Simulation summary

VMo₂ in #11 by HSE06 (remark: doubtful: it includes the strain energy of another functional's geometry) -> energy of formation -0.10 eV per atom
Nb7Mn6 in R-3m, (10-11) surface, 12.6 Å film by r²SCAN+rVV10 -> calculated band gap 0.00 eV
Rb2Pt4Se3S3 in P1 by GGA-PBEsol (remark: doubtful) -> hole mass (harmonic mean over directions) 1.114 m_e
Fr₂AgGaF₆ in #225, Cd_Ga, 1 in 4 by r²SCAN+rVV10 (remark: doubtful: it includes the strain energy of another functional's geometry) -> substitution energy 3.16 eV
BaEr₂NiO₅ in #71 by rigid-ion Morse (force field) -> volume 13.7 Å³ per atom [measured: volume = 13.53 Å³/atom (diffraction)]
MgSnO₂ in #25, Ge_Sn (site 1 of 2), 1 in 6 by r²SCAN+rVV10 -> substitution energy 0.57 eV
Ti2Pd3 in Cmcm, (110) surface, 17.8 Å film by GGA-PBEsol -> surface energy 1.96 J/m²
ScSb3Se4Te2, Ge substituting for Sb (site 3 of 3) in a sheet, 1 in 6 by r²SCAN -> lattice constant a 4.028 Å, lattice constant b 7.100 Å, height between the outermost atoms 6.869 Å, mean distance from the doped site to its 6 nearest neighbours 3.000 Å, change in area per atom -1.774 %
In₄AlP₃As₂ in #119 by HSE06 -> volume 25.6 Å³ per atom
Li2AgAsS4 in I-42m, (100) surface, 13.9 Å film by r²SCAN -> calculated band gap 1.35 eV
RuIr3 in P4/mmm, (110) surface, 3.8 Å film by r²SCAN -> calculated band gap 0.00 eV
MgHgZn2Te4 in P3m1 by GGA-PBEsol -> elastic constant C13 27.55 GPa, elastic constant C33 82.02 GPa, elastic constant C44 13.41 GPa, Poisson's ratio (Hill average) 0.331, longitudinal speed of sound in a polycrystal 3.343 km/s, transverse speed of sound in a polycrystal 1.680 km/s
Cd5ZnSTe5 in P3m1, neutral S-on-Te antisite (site 2 of 5), 36-atom cell, from the pure elements by HSE06 (remark: doubtful: it includes the strain energy of another functional's geometry) -> defect formation energy 0.01 eV
Ba₆PtS₅ in #12, P_S (site 3 of 3), 1 in 15 by HSEsol -> calculated widest gap near the Fermi level 1.374 eV, calculated gap between filled and empty levels 1.198 eV, net spin moment of the cell 1 μB
Tl2CdGeSe4 in I-42m, (001) surface, 16.7 Å film by r²SCAN -> mean distance to the nearest neighbour 2.641 Å, distance between the film's outermost nuclei 16.42 Å, shortest distance between two atoms 2.332 Å
Ni₃ZnAl₂(110) in #123, 4.1 Å film by r²SCAN -> surface energy 1.81 J/m²
α-rhombohedral boron by SOGGA -> volume 7.1 Å³ per atom [measured: volume = 7.32 Å³/atom (diffraction)]
MnNi₂, (001)-oriented slab, about 11 Å thick ({100} on the underlying cubic axes), with Fe for the outermost Mn by GGA-PBEsol -> mean distance to the nearest neighbour 2.438 Å, height between the outermost atoms 8.862 Å, distance from a replaced site to the nearest atom of the rest of the film 2.443 Å
wurtzite gallium nitride, Te_Ga, 1 in 18 by r²SCAN+rVV10 -> net spin moment of the cell 1 μB, largest spin moment on one atom 0.175 μB
Hf₂Pt₃Ni₃ in #194, V_Pt[0], 48-atom cell by r²SCAN -> mean outward shift of the defect site's first shell of neighbours -0.044 Å, largest shift of a host atom 0.154 Å
Cu₃Nb₂O₈ in #2 by PBEsol+DMFT (remark: not the ground state) -> largest lasting moment of a d shell in the paramagnet 0.927 μB, largest instantaneous moment of a d shell 0.979 μB
Ti3AlC in Pm-3m, Ta substituting for Ti, 1 in 24 by r²SCAN -> density of states within about 0.4 eV of the Fermi level 0.660 states/eV per atom
Cd₃ZnSTe₃(11-20) in #160, 6.6 Å film by HSE12 -> calculated smallest direct gap 2.618 eV
WPd₄(10-11) in #166, 9.5 Å film by HSE12s (remark: doubtful: it includes the strain energy of another functional's geometry) -> surface energy 1.82 J/m²
La₂Sc₂Bi₂P in #139, P_Bi[0], 35-atom cell, from the pure elements by GGA-PBEsol -> defect formation energy 0.10 eV
TiPt₉Pd₂ in #123, Cd_Pd, 1 in 4 by TM (remark: doubtful: it includes the strain energy of another functional's geometry) -> substitution energy -0.64 eV
Nb₂Si(101) in #140, 5.9 Å film by GGA-PBEsol -> work function 3.90 eV
rock-salt LuS in Fm-3m, Cl substituting for S, 6.25% Cl by HSE06 (remark: doubtful: the k-mesh, or the interpolation on it, may be too coarse) -> density of states within about 0.4 eV of the Fermi level 0.389 states/eV per atom
HfPt4Se9Te in P3m1 by HISS -> density of states within about 0.4 eV of the Fermi level 0.062 states/eV per atom
YSc₂In₂N₅ in #139 by r²SCAN -> lattice constant a 3.300 Å, lattice constant c 23.28 Å, density 6.269 g/cm³, mean distance to the nearest neighbour 2.258 Å, shortest distance between two atoms 2.194 Å
full-Heusler TiMn₂Al by optB88-vdW (remark: doubtful) -> density of states within about 0.4 eV of the Fermi level 0.781 states/eV per atom, spin polarisation near the Fermi level -73.55 %, largest spin moment on one atom 1.802 μB
Mg₂Cd₂SeTe₃ in #160, vanadium at the Cd position (next to 4 Te), 1 in 8 by GAM -> net spin moment of the cell 2.928 μB, largest spin moment on one atom 2.680 μB